Simulation summary

Formula, Space group, System, experimental value, Functional, Computed energy band gap [eV]
IrRu5CrTi, "Amm2, no. 38", at 4 GPa, -, DFT (PBEsol), 0.00
AlRuBiLaO6, "R3, no. 146", -, -, PBEsol+SOC, 0.00
face-centered cubic Au, -, +1.5% uniaxial strain along [001], "unstrained Au (Fm-3m): band gap = 0 eV (a metal, no gap)", HSE06 hybrid DFT, 0.00
magnesite (MgCO3), "R-3c, no. 167", -, -, DFT-LDA, 5.02